Computed values

Task: estimate the r2SCAN+U result for AlRh3Ir8V12O48 (space group C2/m).
Answer: shear modulus 54 GPa and Young's modulus 140 GPa

Q: What does r2SCAN give for Cd2Cs2Ga2KRb2Se8Tl (space group P21, monoclinic)?
A: The shear modulus is 9 GPa and the Young's modulus is 23 GPa.

Q: What does r2SCAN give for N5ScTi4 (space group I4/m, tetragonal)?
A: The shear modulus is 193 GPa and the Young's modulus is 470 GPa.

Q: What does r2SCAN+rVV10 give for BaBi2F10O (space group P-1, triclinic)?
A: The shear modulus is 21 GPa and the Young's modulus is 54 GPa.

Q: What does r2SCAN give for Ga4Mg2Zn (space group I4/mmm, tetragonal)?
A: The shear modulus is 28 GPa and the Young's modulus is 74 GPa.

Q: What does r2SCAN give for C2Hf8O (space group C2/m, monoclinic)?
A: The shear modulus is 86 GPa and the Young's modulus is 217 GPa.

Q: What does r2SCAN give for ZnBe4O5 (space group P21)?
A: The shear modulus is 126 GPa and the Young's modulus is 314 GPa.

Task: estimate the r2SCAN+rVV10 result for Bi2LuMgPt2 (space group P-4m2, tetragonal).
Answer: shear modulus 40 GPa and Young's modulus 105 GPa

Q: What does r2SCAN+U give for FeO8Pt2Sb (space group Immm, orthorhombic)?
A: The shear modulus is 92 GPa and the Young's modulus is 243 GPa.

Task: estimate the r2SCAN result for Cd2CuS4Sb2Se2Tl (space group I-4, tetragonal).
Answer: shear modulus 13 GPa and Young's modulus 33 GPa

Q: What does r2SCAN give for B2Cs2KO6Sc (space group P21, monoclinic)?
A: The shear modulus is 12 GPa and the Young's modulus is 33 GPa.

Q: What does r2SCAN give for Ga2OTi6 (space group Fm-3m, cubic)?
A: The shear modulus is 60 GPa and the Young's modulus is 159 GPa.

Task: estimate the r2SCAN result for Li5Ti4Nb5SiO25 (space group P1).
Answer: shear modulus 74 GPa and Young's modulus 191 GPa

Task: estimate the PBEsol result for OTa (space group Pm-3m, cubic).
Answer: shear modulus 180 GPa and Young's modulus 447 GPa

Q: What does r2SCAN give for La2Pd4Al5 (space group Fmmm)?
A: The shear modulus is 49 GPa and the Young's modulus is 126 GPa.

Task: estimate the r2SCAN result for N4NbTi4 (space group I4/m, tetragonal).
Answer: shear modulus 154 GPa and Young's modulus 388 GPa

Q: What does r2SCAN give for BaGeSn (space group Pnma, orthorhombic)?
A: The shear modulus is 17 GPa and the Young's modulus is 43 GPa.

Q: What does r2SCAN+U give for CaCu3Ti4O12 (space group Im-3)?
A: The shear modulus is 124 GPa and the Young's modulus is 314 GPa.
Measurements on it find a Young's modulus of 256 GPa (powder, instrumented indentation).

Q: What does r2SCAN give for YSbO4 (space group P2/c)?
A: The shear modulus is 71 GPa and the Young's modulus is 178 GPa.

Q: What does r2SCAN+U give for Bi4O12Ti3 (space group R-3, rhombohedral)?
A: The shear modulus is 82 GPa and the Young's modulus is 210 GPa.

Q: What does r2SCAN+rVV10 give for BaTe6W6 (space group P-6, hexagonal)?
A: The shear modulus is 27 GPa and the Young's modulus is 67 GPa.

Q: What does r2SCAN give for B2Be6S (space group Immm, orthorhombic)?
A: The shear modulus is 131 GPa and the Young's modulus is 292 GPa.

Q: What does r2SCAN+rVV10 give for O5Tl5V (space group P1, triclinic) (no spin)?
A: The shear modulus is 9 GPa and the Young's modulus is 23.5 GPa.

Task: estimate the r2SCAN+U+rVV10 result for V2OF9 (space group P-1).
Answer: shear modulus 11 GPa and Young's modulus 26 GPa